Computed values

Task: estimate the r2SCAN+rVV10 result for Bi2Hg3OF10 (space group P1).
Answer: bulk elastic modulus 73 GPa

Q: What does r2SCAN+rVV10 give for NaTi5O4 (sodium titanium oxide) (space group R-3m, rhombohedral)?
A: The bulk elastic modulus is 167 GPa.

When Rh (fcc, Fm-3m) is measured, the bulk modulus is 264 GPa (ultrasound).
Task: estimate the DFT (r2SCAN) result for hcp rhodium (space group P6_3/mmc, hexagonal).
Answer: bulk elastic modulus 281 GPa

Task: estimate the r2SCAN+rVV10 result for Cs2Ru8Ir4Al7Ge3Si2 (space group I4/mmm, tetragonal).
Answer: bulk elastic modulus 71 GPa

Q: What does r2SCAN+rVV10 give for PbMnF8 (lead manganese fluoride) (space group C2/m, monoclinic)?
A: The bulk elastic modulus is 28 GPa.

Task: estimate the DFT (r2SCAN) result for MnTa3O6 (space group P6322).
Answer: bulk elastic modulus 145 GPa

Task: estimate the DFT (r2SCAN) result for CaCoB2 (calcium cobalt boride) (space group Pnma, orthorhombic).
Answer: bulk elastic modulus 120 GPa

Q: What does DFT-PBEsol give for La2PF2 (space group P-3m1, trigonal)?
A: The bulk elastic modulus is 89 GPa.

Task: estimate the DFT (r2SCAN) result for CeCo3B2 (space group P6/mmm).
Answer: bulk elastic modulus 203 GPa

Q: What does DFT (r2SCAN) give for 6H-perovskite Ba3DyRu2O9?
A: The bulk elastic modulus is 132 GPa.

Task: estimate the DFT (r2SCAN) result for Mn9Fe11Ge12 (manganese iron germanide) (space group C2/m, monoclinic).
Answer: bulk elastic modulus 102 GPa

In experiments on Mg3Sb2 (P-3m1), the bulk modulus is 38 GPa (trigonal CaAl2Si2-type, 300 K, equation of state fit to powder XRD).
Q: What does DFT (r2SCAN) give for magnesium antimonide (space group P-3m1, trigonal)?
A: The bulk elastic modulus is 46 GPa.

Task: estimate the DFT (r2SCAN) result for HoAgO2 (holmium silver oxide) (space group R-3m, rhombohedral).
Answer: bulk elastic modulus 121 GPa

Task: estimate the DFT (r2SCAN) result for CaCu3Al4O12 (space group Im-3).
Answer: bulk elastic modulus 222 GPa

Task: estimate the r2SCAN+rVV10 result for Sc3ZrGaSi2Te (space group Cmcm).
Answer: bulk elastic modulus 77 GPa

Q: What does DFT (r2SCAN) give for Mn4ScN5 (manganese scandium nitride) (space group P3m1, trigonal)?
A: The bulk elastic modulus is 162 GPa.

Task: estimate the DFT (r2SCAN) result for Sc2NiGe6 (scandium nickel germanide) (space group Cmce, orthorhombic).
Answer: bulk elastic modulus 103 GPa

Q: What does r2SCAN+rVV10 give for K2Sr3O4 (space group R-3m)?
A: The bulk elastic modulus is 35 GPa.

Task: estimate the DFT (r2SCAN) result for Dy2O2(O2) (space group C2/m, monoclinic).
Answer: bulk elastic modulus 156 GPa

Task: estimate the DFT (r2SCAN) result for the Mn-Pd-Cd compound MnPd5Cd2 (space group C2/m, monoclinic).
Answer: bulk elastic modulus 141 GPa

Task: estimate the DFT (r2SCAN) result for Ba32Ga12O (barium gallium oxide) (space group P1, triclinic).
Answer: bulk elastic modulus 13 GPa

Q: What does r2SCAN+U give for Co2Mn3O8 (cobalt manganese oxide) (space group P4_332, cubic)?
A: The bulk elastic modulus is 159 GPa.

Task: estimate the DFT (r2SCAN) result for Mg2Cr3N5 (magnesium chromium nitride) (space group R-3m, rhombohedral).
Answer: bulk elastic modulus 226 GPa

Q: What does r2SCAN+rVV10 give for Ru2Si3 (space group Pbcn)?
A: The bulk elastic modulus is 221 GPa.

Task: estimate the DFT (r2SCAN) result for Na3CuTa3NbO12 (space group R3, rhombohedral).
Answer: bulk elastic modulus 157 GPa

Task: estimate the DFT (r2SCAN) result for the Mn-Fe-Al compound MnFe6Al (space group Cmmm, orthorhombic).
Answer: bulk elastic modulus 162 GPa

Q: What does DFT (r2SCAN) give for Na3LiGa3Ge3O12(OH) (space group R3c, rhombohedral)?
A: The bulk elastic modulus is 52 GPa.

As measured, GeS (alpha-SnS type, Pnma) has a bulk modulus of 40.7 GPa.
Task: estimate the r2SCAN+rVV10 result for germanium monosulfide (space group Pm, monoclinic).
Answer: bulk elastic modulus 33 GPa

Task: estimate the r2SCAN+U result for LiCrSi2O6 (space group P21/c).
Answer: bulk elastic modulus 108 GPa

Task: estimate the DFT (r2SCAN) result for MgTa2B6 (magnesium tantalum boride) (space group R-3m, rhombohedral).
Answer: bulk elastic modulus 267 GPa

Task: estimate the r2SCAN+rVV10 result for Zn4Se3Cl2 (space group P2_1, monoclinic).
Answer: bulk elastic modulus 35 GPa

Q: What does DFT (r2SCAN) give for Pt2Hf8N7 (platinum hafnium nitride) (space group R3m, rhombohedral)?
A: The bulk elastic modulus is 243 GPa.